Simulation summary

Compound & Space group & System & Method & Remark & Highest zone-center phonon frequency [cm⁻¹] & measured \\
\hline
Y$_{2}$CBr$_{2}$ & R$\bar{3}$m, #166 & - & BEEF-vdW & without LO-TO splitting & 492 & - \\
Ag2In & Fd-3m & - & r2SCAN & without LO-TO splitting & 235 & - \\
BaRu2Sb2 & I4/mmm & - & PBEsol & without LO-TO splitting & 244 & - \\
PtPdMg$_{2}$Sr$_{2}$Si$_{4}$ & C222, #21 & under biaxial strain of +2.25% in the (100) plane & PET-OMat-S (machine-learned potential) & without LO-TO splitting & 347 & - \\
β-AuSe & C2/m & +1.5% uniaxial strain along [001] & rVV10 & without LO-TO splitting & 207 & - \\
IrB & Cmcm, #63 & - & PBEsol & without LO-TO splitting & 640 & - \\
AuBa$_{2}$P & Fm$\bar{3}$m, #225 & - & PET-OMat-S (machine-learned potential) & without LO-TO splitting & 126 & - \\
InCuPtMg & F$\bar{4}$3m, #216 & - & PBEsol & without LO-TO splitting & 258 & - \\
Ta2O5 & Cmmm & +3.6% shear strain between [100] and [010] & PBEsol & without LO-TO splitting & 855 & - \\
HfSi$_{2}$GeO$_{8}$ & Cmmm, #65 & - & r2SCAN & without LO-TO splitting & 912 & - \\
VCsTe$_{2}$ & C2/c, #15 & - & r2SCAN & without LO-TO splitting & 281 & - \\
CuRb$_{3}$I$_{2}$ & Immm, #71 & under biaxial strain of +0.5% in the (001) plane & r2SCAN & without LO-TO splitting & 80 & - \\
GaIn$_{2}$NAs$_{2}$ & P3m1, #156 & - & PBEsol & without LO-TO splitting & 553 & - \\
TlLiCl$_{2}$ & Cmcm, #63 & - & PBEsol & without LO-TO splitting & 369 & - \\
Sc$_{2}$LaF$_{3}$At$_{6}$ & Cm, #8 & in the LaY$_{2}$F$_{3}$At$_{6}$ lattice & r²SCAN+D3(BJ) & doubtful: a control may not isolate what it is meant to, or may not be quite as described; without LO-TO splitting & 284 & - \\
InIr$_{2}$Ta & I4/mmm, #139 & - & PBEsol & without LO-TO splitting & 199 & - \\
PbAg2SiSTe3 & Cm & - & HSE06 & without LO-TO splitting & 491 & - \\
Mo$_{2}$STe$_{3}$ & P$\bar{3}$m1, #164 & - & rVV10 & without LO-TO splitting & 363 & - \\
Al$_{2}$Pd & Fm$\bar{3}$m, #225 & - & HSE06 & without LO-TO splitting & 277 & - \\
BaCu3O4 & Cmmm & - & PET-OMat-S (machine-learned potential) & without LO-TO splitting & 531 & - \\
ZnIn$_{2}$MgF$_{6}$ & Fm$\bar{3}$m, #225 & - & GAM & without LO-TO splitting & 416 & - \\
AlInMg$_{2}$Sr & I4mm, #107 & - & PBEsol & without LO-TO splitting & 275 & - \\
HfIrRhIn & I-4m2 & - & HSE06 & without LO-TO splitting & 186 & - \\
chalcopyrite CuAlS2 & I-42d & at 2 GPa & PBEsol & without LO-TO splitting & 449 & CuAlS2 (I-42d) at ambient pressure: highest zone-centre phonon 446 cm⁻¹ (single crystal, 300 K, Raman scattering) \\
Pb2AlTaO6 & Fm-3m & - & r2SCAN & without LO-TO splitting & 836 & - \\
TlCuSSe & I2$_{1}$2$_{1}$2$_{1}$, #24 & - & r2SCAN & without LO-TO splitting & 281 & - \\
cubic FeBaO$_{3}$ & Pm$\bar{3}$m, #221 & at 6 gigapascals & HSE06 & without LO-TO splitting & 474 & - \\
SnLu$_{4}$C$_{2}$Sb & P$\bar{6}$m2, #187 & - & PET-OMat-S (machine-learned potential) & without LO-TO splitting & 471 & - \\
PbSi$_{3}$CGe$_{3}$ & Pmm2, #25 & under biaxial strain of +1.2% in the (100) plane & PBEsol & without LO-TO splitting & 727 & - \\
RhRbCs$_{2}$F$_{6}$ & R$\bar{3}$, #148 & shear strain of +1.5% between the [11$\bar{2}$0] and [0001] directions & PBEsol & without LO-TO splitting & 534 & - \\
NiP & Cmcm, #63 & in the MoP lattice & PET-MAD-S 1.6 (machine-learned potential) & without LO-TO splitting & 232 & - \\
W$_{2}$N & P6$_{3}$/mmc, #194 & under biaxial strain of +1.5% in the (10$\bar{1}$0) plane & HSE06 & without LO-TO splitting & 575 & - \\